hcp Zn (P63/mmc), (0001) surface, 14.8 Å film / PET-OMat-S (machine-learned potential) / surface energy 0.40 J/m² [observed: surface energy 0.575 J/m² (hcp, single crystal, (0001) face, cleavage)]
orthorhombic K2MnPI (Ima2), neutral potassium self-interstitial, 30-atom cell / HSE06 (remark: not the ground state) / calculated widest band gap in the vicinity of the Fermi level 0.826 eV / calculated electronic gap between occupied and empty levels 0.826 eV / cell spin magnetic moment 29 μ_B / maximum site-projected spin moment 4.234 μ_B
KPbP (Imma) / r2SCAN / average distance d_avg from P to the 6 nearest atoms 3.115 Å
rhombohedral In2SeS (R3m), isolated sheet, 1 layer / PBEsol+D3(BJ) (remark: doubtful) / CBM depth below vacuum 4.66 eV
high-temperature clinoenstatite (MgSiO3) (C2/c), (001) surface, 4.9 Å film / PBEsol / calculated smallest valence-to-conduction band gap at the same k-point 3.395 eV [observed: bulk MgSiO3 (enstatite, Pbca): band gap 8.8 eV (300 K, normal-incidence specular reflectance)]
K2S3 (Cmc21), (100) surface, 7.1 Å film / revPBE (remark: doubtful: it includes the strain energy of another functional's geometry) / surface energy 0.16 J/m²
tetragonal LaFeSi (P4/nmm) / PBEsol / DOS near E_F (about ±0.2 eV) 0.907 states/eV per atom
rhombohedral Li4TaBiNb2O12 (R3) / SevenNet-0 (machine-learned potential) / G_VRH 56.47 GPa / aggregate Young's modulus Y (VRH) 141.4 GPa / second-order elastic constant C11 162.2 GPa / second-order elastic constant C12 52.79 GPa / second-order elastic constant C13 60.59 GPa / second-order elastic constant C33 185.7 GPa
Nb (Im-3m) / PBE / atomic volume 18.1 Å3/atom [observed: volume 18.56 Å³/atom (diffraction)]
trigonal NbSi2C3 (P3m1), boron-for-carbon substitution (next to 1 Nb and 3 Si), 1 in 12 / r2SCAN / substitution energy 1.08 eV
4H-Ag (P63/mmc) / PBEsol / DOS near E_F (about ±0.2 eV) 0.269 states/eV per atom / ⟨v_F⟩ 13.66 10⁵ m/s
SnO2 (I-4), (100) surface, 10.0 Å film / LDA / CBM depth below vacuum 6.53 eV [observed: SnO2 (P42/mnm): electron affinity 4.8 eV]
wurtzite CdS (P63mc), (10-10) surface plane, 3.6 Å film / PBEsol / calculated smallest valence-to-conduction band gap at the same k-point 1.975 eV [observed: bulk CdS (wurtzite, P63mc): band gap 2.42 eV (at Γ)]
Bi5Sb3S6Se6, isolated sheet / LDA (remark: doubtful) / ionization potential (IP) 5.76 eV
GaAs, (110)-oriented film, about 8 Å thick, with Sb for the outermost As / HSE06@PBE / CBM depth below vacuum 3.64 eV
CaCdI4 (P2/m), sheet, 1 layer / PBE+D3 / hole eff. mass (directional harmonic avg.) 0.833 mₑ
beta-TaNO (P21/c), (001) surface plane, 5.2 Å film / PBE / surface energy 1.33 J/m²
monoclinic ZnCdSe2O6 (P21/c) / PBE+D3 (remark: doubtful: it includes the strain energy of another functional's geometry) / mixing enthalpy with respect to Pnma CdSeO3 and Pnma ZnSeO3 2.012 meV per atom
NbWS2Se2 (Cm), sheet, 2 layers / PBE+D3(BJ) / avg. NN distance r_NN 2.462 Å / height difference Δz between the highest and lowest atoms 9.342 Å / average interlayer distance d 6.054 Å
rutile VO2 (P42/mnm), (100) surface, 6.8 Å film / PBEsol / net magnetic moment μ 0.33 μ_B/atom
trigonal Au3AgIn (P3m1), (11-20) surface plane, 9.2 Å film / LDA / work function φ 4.94 eV
trigonal HfPI (P3m1) / PBE+D3(BJ) / low-frequency dielectric constant 18.3
hexagonal FeSe / PBE / DOS near E_F (about ±0.4 eV) 1.117 states/eV per atom / spin polarization ratio near the Fermi energy -43.69 % / maximum site-projected spin moment 2.272 μ_B
HfSeTe (P3m1), Bi substituting for Te (site 3 of 3), 8.33% Bi / PBE+D3(BJ) / a-axis lattice constant 3.780 Å / length of lattice vector c 19.21 Å / average distance from the dopant site to its 3 nearest neighbors 3.050 Å / volume change per atom -0.430 %